Simulation summary

formula  symmetry  case  functional  remark  result  measured
wurtzite-stannite CdLi2GeS4  -  -  B3LYP  -  atomic volume 22.2 Å^3/atom  volume = 21.10 Å³/atom (296 K, diffraction)
Cs2ZnSn3Se8  P212121  on the r2SCAN+rVV10 structure  LC-ωPBE  -  theoretical bandgap 6.57 eV  band gap = 2.12 eV (orthorhombic)
delta-Y2S3  P21/m  -  revTPSS  -  atomic volume 23.8 Å^3/atom  volume = 23.57 Å³/atom (293 K, diffraction)
GaTi2N MAX phase  -  -  r2SCAN+D4  -  aggregate shear modulus 123 GPa; orientation-averaged Young's modulus 299 GPa; Poisson's ratio of a randomly oriented polycrystal 0.215; single-crystal elastic constant C11 333 GPa; single-crystal elastic constant C12 83.7 GPa; single-crystal elastic constant C13 108 GPa  -
alpha-SrSiO3  C2/c  -  BLYP  -  atomic volume 15.8 Å^3/atom  volume = 14.92 Å³/atom (293 K, diffraction)
MnBi2Te4  R-3m  -  r2SCAN, corrected for spin-orbit coupling  -  ΔEf -0.28 eV per atom  -
inverse spinel Fe2NiO4  Imma  -  HSE06  -  theoretical bandgap 2.59 eV  -
rock-salt SnTe  Fm-3m  -  BLYP  -  single-crystal elastic constant C33 86.1 GPa; single-crystal elastic constant C44 16.3 GPa; single-crystal elastic constant C66 16.3 GPa  C44 = 9.69 GPa (298 K)
Ga4SnSe7  Pc  on the r2SCAN+rVV10 structure  r2SCANh  -  theoretical smallest direct gap 2.79 eV  band gap = 2.55 eV (monoclinic, single crystal)
MnLuO3  P63cm  -  r2SCAN  -  crystal cohesive energy 6.24 eV per atom  -
CaAlSiN3  Cc  on the r2SCAN structure  evGW0  -  theoretical bandgap 5.90 eV  CaAlSiN3 (orthorhombic, Cmc21): band gap = 4.91 eV
FeBiBa2S5  Pnma  -  PBEsol  -  theoretical bandgap 0.65 eV  band gap = 1.28 eV (orthorhombic Pnma, powder, UV-vis-NIR absorption)
Mn2SiO4  Pnma  -  PBE+D3  D3 may have made this false  a-axis length 10.482 Å; lattice constant b 6.247 Å; length of lattice vector c 4.900 Å  a = 10.599, b = 6.253, c = 4.901 Å (neutron powder diffraction, on the paper's own axes)
TiLi2GeO5  P4/nmm  -  RPBE  -  ΔEf -2.19 eV per atom  -
A-type Pr2O3  P-3m1  -  BEEF-vdW, with its ensemble's spread  -  ΔEf -3.32 eV per atom  formation enthalpy = -432.5 kcal/mol (hexagonal, 298 K)
KF  Fm-3m  on the r2SCAN structure  B3LYP  -  theoretical smallest direct gap 8.48 eV  band gap = 10.8 eV
chalcopyrite InCuS2  I-42d  -  r2SCANh  -  theoretical smallest direct gap 1.09 eV  band gap = 1.53 eV (chalcopyrite)
rock-salt NaI  -  -  PBE+D3  -  transverse optical phonon frequency at the Γ point 128 cm-1  zone-centre TO phonon = 117 cm⁻¹ (infrared reflectivity oscillator fit)
wurtzite GaN  P63mc  -  HSE06+D3  -  single-crystal elastic constant C33 414 GPa; single-crystal elastic constant C44 100 GPa; single-crystal elastic constant C66 117 GPa  C33 = 398 GPa (single crystal, 300 K), C44 = 105 GPa (single crystal, 300 K), C66 = 123 GPa (wurtzite, single crystal, bulk)
RbClO3  R3m  -  BEEF-vdW  without LO-TO splitting  maximum zone-center phonon frequency (no LO-TO splitting) 886 cm-1  -
rock-salt BaO  Fm-3m  -  r2SCANh  -  theoretical bandgap 3.11 eV  band gap = 3.98 eV (NaCl structure, 2 K, direct, at X)
BiTeCl  P63mc  -  PBE0  -  ΔEf -0.64 eV per atom  formation enthalpy = -165 kJ/mol (give or take 0.023, at 298 K, from vapour pressures)
LaTe3  Cmcm  -  vdW-DF3-opt2  -  longitudinal wave velocity vl 3.28 km/s; shear wave velocity 1.85 km/s; Debye temperature (ΘD) 185 K  Debye temperature = 180.4 K (single crystal, calorimetric, relaxation calorimetry)
fcc Rh  -  -  rVV10  -  aggregate shear modulus 142 GPa; orientation-averaged Young's modulus 357 GPa; Poisson's ratio of a randomly oriented polycrystal 0.255; single-crystal elastic constant C11 384 GPa; single-crystal elastic constant C12 172 GPa; single-crystal elastic constant C13 172 GPa  shear modulus = 147 GPa (fcc, 298 K, annealed), Young's modulus = 379 GPa (293 K, low reliability), Poisson's ratio = 0.27, C11 = 413 GPa (fcc, 300 K), C12 = 194 GPa (fcc, 300 K)
Ba2TbNbO6  I4/m  -  LDA  -  atomic volume 14.5 Å^3/atom  volume = 15.19 Å³/atom (diffraction)
SrMg3SiN4  I41/a  on the r2SCAN structure  G0W0 from r2SCAN  -  theoretical smallest direct gap 4.66 eV  -
scheelite-type NaIO4  I41/a  -  PBEsol  -  theoretical smallest direct gap 1.92 eV  -
brown phase CuNd2BaO5  -  -  PBE0  4f levels left out  theoretical smallest direct gap 4.63 eV  -
cubic TiBr4  -  -  LDA  -  a-axis length 10.712 Å  a = 11.258 Å (cubic, X-ray diffraction)
α-Sn  Fd-3m  -  OFR2  -  atomic volume 34.7 Å^3/atom  volume = 34.19 Å³/atom (diffraction)
NbN  Fm-3m  -  HSE06+D3  -  aggregate shear modulus 171 GPa; orientation-averaged Young's modulus 444 GPa; Poisson's ratio of a randomly oriented polycrystal 0.301; single-crystal elastic constant C11 862 GPa; single-crystal elastic constant C12 127 GPa; single-crystal elastic constant C13 127 GPa  shear modulus = 165 GPa (Voigt average of elastic constants measured by neutron scattering), Young's modulus = 400 GPa (sound velocity), Poisson's ratio = 0.26 (sound velocity), C11 = 608 GPa (295 K, neutron scattering), C12 = 134 GPa (295 K, neutron scattering)
cubic perovskite MnKF3  -  -  vdW-DF3-opt2  -  bulk modulus B 69 GPa  bulk modulus = 64.89 GPa (cubic perovskite, 298 K, adiabatic, from single-crystal elastic constants, ultrasonic pulse)